Simulation summary

[GW (G0W0 from r²SCAN)] orthorhombic NaHF2 [#58]: theoretical band gap = 11.82 eV
[optPBE-vdW] tetragonal SrCa3Zn2 (110) [#99], t_film = 5.3 Å: theoretical band gap = 0.00 eV
[DD-RSH-CAM] ZnWO4 [P2/c]: theoretical band gap = 5.37 eV
[HISS] trigonal PtAg2 (10-11) [#164], t_film = 4.6 Å: theoretical band gap = 0.00 eV
[GGA-PBEsol] orthorhombic LiCaAs (001) [#62], t_film = 7.8 Å: theoretical band gap = 0.77 eV
[GGA-PBEsol] trigonal MgLaCuAs2 [#156]: theoretical band gap = 0.44 eV
[HSE] hexagonal Pt3In (0001) [#194], t_film = 6.9 Å: theoretical band gap = 0.00 eV; vs experiment: bulk Pt3In (Cu3Au type, Pm-3m): band gap 0 eV (a metal, no gap)
[MS1] tetragonal AuAg2In (100) [#119], t_film = 6.3 Å: theoretical band gap = 0.00 eV
[HSE] Y4N3 [R-3m], (11-20) surface, 5.2 Å film: theoretical band gap = 0.00 eV
[HISS] Ag2CdSiSe2Te2 [Fmm2], (110) surface, 15.1 Å film: theoretical band gap = 2.10 eV
[HSE] cubic GdP (001) [#225], t_film = 11.3 Å: theoretical band gap = 0.00 eV
[r²SCAN+SOC] tetragonal TiAgZnIn [#99]: theoretical band gap = 0.00 eV
[GGA-PBEsol] hexagonal LaRhSn (10-10) [#189], t_film = 6.4 Å: theoretical band gap = 0.00 eV; vs experiment: bulk LaRhSn (P-62m): band gap 0 eV (a metal, no gap)
[sX-LDA] rhombohedral MgPbSe2 (11-20) [#160], t_film = 10.0 Å: theoretical band gap = 1.98 eV
[DFT-LDA] Cs2HOCl, film, in (010) orientation,, thickness ≈ 9 Å, indices referred to the ordered cell, Rb substituted for the outermost Cs: theoretical band gap = 3.05 eV
[HSE] tetragonal Cs2SnCl2I2 [#139]: theoretical band gap = 2.28 eV; vs experiment: band gap 2.62 eV
[PBEsol+DMFT] triclinic CrAu8Ag2 [#2] (remark: not the ground state): theoretical band gap = 0.00 eV
[GGA-PBEsol] hexagonal HfSi2 (0001) [#180], t_film = 11.3 Å: theoretical band gap = 0.00 eV; vs experiment: bulk HfSi2 (Cmcm): band gap 0 eV (metallic, no gap)
[r²SCAN+rVV10] Mo3N2 [R-3m], (10-11) surface, 9.8 Å film: theoretical band gap = 0.00 eV
[HSE] tetragonal MgSc2Hf (110) [#123], t_film = 4.5 Å: theoretical band gap = 0.00 eV
[MS-B86bl] Sr2Rh, film, in (111) orientation,, ≈8 Å thick, Sr → Ca substitution at the outermost Sr sites: theoretical band gap = 0.00 eV
[HSE] orthorhombic Zr2Co2Al (100) [#71], t_film = 8.0 Å: theoretical band gap = 0.00 eV
[GAM] orthorhombic Cu2GeS2Se (010) [#44], t_film = 22.4 Å: theoretical band gap = 0.15 eV
[GGA-PBEsol] monoclinic Rb2P2MnS6 (010) [#14], t_film = 6.1 Å: theoretical band gap = 0.84 eV
[HSE12] monoclinic Fe2Pd8Ag [#12]: theoretical band gap = 0.00 eV
[HISS] SrAsH [P21/m]: theoretical band gap = 1.52 eV
[HSE] Ge2O3 [R-3]: theoretical band gap = 3.84 eV
[r²SCAN+SOC] monoclinic ScHfAu4 (010) [#12], t_film = 3.5 Å: theoretical band gap = 0.00 eV
[r²SCAN] monoclinic Ba6S5 [#12]: theoretical band gap = 0.00 eV
[r²SCAN] monoclinic EuSeS [#8]: theoretical band gap = 0.00 eV
[HSE] K2MnHgCl6 [P-1], (110) surface, 7.2 Å film (remark: not the ground state; doubtful: the cells may differ in a second way, such as a distortion that only some of them made, so their differences needn't come from the stated change): theoretical band gap = 4.07 eV
[GGA-PBEsol] tetragonal Cr2Mn3Al (110) [#123], t_film = 7.9 Å (remark: doubtful): theoretical band gap = 0.00 eV